{"formula": "MgLiVO4", "sg": "Cmcm", "xc": "vdW-DF2", "volume [Å³ per atom]": 11, "experimental value": "volume 10.80 Å³/atom (293 K, diffraction)"}
{"formula": "Ag2RaSiS4", "sg": "I-42m", "xc": "PET-MAD-S 1.6 (machine-learned potential)", "volume [Å³ per atom]": 24}
{"formula": "La2HfO5", "sg": "C2/c", "xc": "SevenNet-0 (machine-learned potential)", "volume [Å³ per atom]": 15}
{"formula": "Pb4HgSe2Te3", "sg": "R3m", "xc": "rev-vdW-DF2", "volume [Å³ per atom]": 31}
{"formula": "Zn3STe2", "sg": "Cmc21", "xc": "DFT-PBEsol", "volume [Å³ per atom]": 25}
{"formula": "Cd2Au3Si", "sg": "R-3m", "xc": "SevenNet-0 (machine-learned potential)", "remark": "doubtful: it relaxed to a cell whose proportions differ from the given one's by over 8%", "volume [Å³ per atom]": 19}
{"formula": "Zn2Sn2AsBiSb2", "sg": "C2", "xc": "optPBE-vdW", "volume [Å³ per atom]": 32}
{"formula": "MgLa", "sg": "P4/nmm", "xc": "DFT (LDA)", "volume [Å³ per atom]": 28, "experimental value": "MgLa (Pm-3m): volume 31.17 Å³/atom (diffraction)"}
{"formula": "TiPt6Pd", "sg": "P4/mmm", "case": "external pressure of 5 GPa", "xc": "rMS-RPBEl", "volume [Å³ per atom]": 15}
{"formula": "alpha-Ga2O3", "xc": "DFT-r2SCAN", "volume [Å³ per atom]": 10, "experimental value": "Ga2O3 (C2/m): volume 10.44 Å³/atom (273 K, diffraction)"}
{"formula": "LiCuH", "sg": "P4/mmm", "xc": "r2SCAN+SOC", "volume [Å³ per atom]": 9}
{"formula": "NaLi2As", "sg": "R3m", "xc": "SG4", "volume [Å³ per atom]": 21}